DFT results

Ag3 Na3 Sb2 [R-3m] by vdW-DF2 -> bulk modulus B_0 23 GPa
zinc telluride [R3m] by GGA-PBEsol -> lowest zone-centre optic mode frequency (negative when imaginary) 26.02 cm^-1
Ga3 In1 N4 [P-43m], -1% [110] uniaxial strain by HSE -> calculated band gap E_g 2.14 eV [lab value: In0.25Ga0.75N (alloy, wurtzite, P63mc): band gap 2.71 eV (film, spectroscopic ellipsometry)]
Ru5Ge [P-3m1] by optPBE-vdW -> formation enthalpy 0.24 eV/atom
Au4 Ba1 Pd2 [I4/mmm] by PET-MAD-S 1.6 (machine-learned potential) -> V/N 20.0 Å³ per atom
rhombohedral sulphur, under 1 GPa pressure by DFT-LDA -> calculated lowest direct band-gap energy E_dir 1.715 eV
Au2 Hf1 Rb2 S4 [C222] by HISS+SOC -> V/N 26.9 Å³ per atom
Ag1 Au1 Cs2 Te2 [P-6m2], +1% axial strain along [0001] at fixed cross-section by HSE -> calculated lowest direct band-gap energy E_dir 0.278 eV, strain energy per atom 0.378 meV/atom, σ (uniaxial, tension positive) 0.323 GPa
In5PAs4 [I-4m2], -1.2% biaxial strain in the (001) plane by r²SCAN -> out-of-plane strain ε_⊥ for the (001) orientation 1.296 %
Al2BPAs2 [P3m1], at 12 GPa by SCAN+rVV10 -> calculated band gap E_g 0.57 eV
TiTa3Nb2N6 [R32] by BEEF-vdW -> V/N 10.6 Å³ per atom
Hg3 Mg1 Se4 [I-42m] by r²SCAN -> electron band mass 0.04 m0
Ga3 In2 N5 [R3m] by HSE -> V/N 13.0 Å³ per atom
RbSeO4 [P-1] by r²SCAN (remark: doubtful: it relaxed to a cell whose proportions differ from the given one's by over 8%) -> lowest zone-centre optic mode frequency (negative when imaginary) 40.91 cm^-1
Ag1 Cd1 Li1 O2 [P3m1] by GGA-PBEsol -> formation enthalpy -0.82 eV/atom
Cd1 In4 La1 [P4/mmm] by PET-OMAD-S (machine-learned potential) (remark: without LO-TO splitting) -> highest optical phonon frequency at Γ 134 cm^-1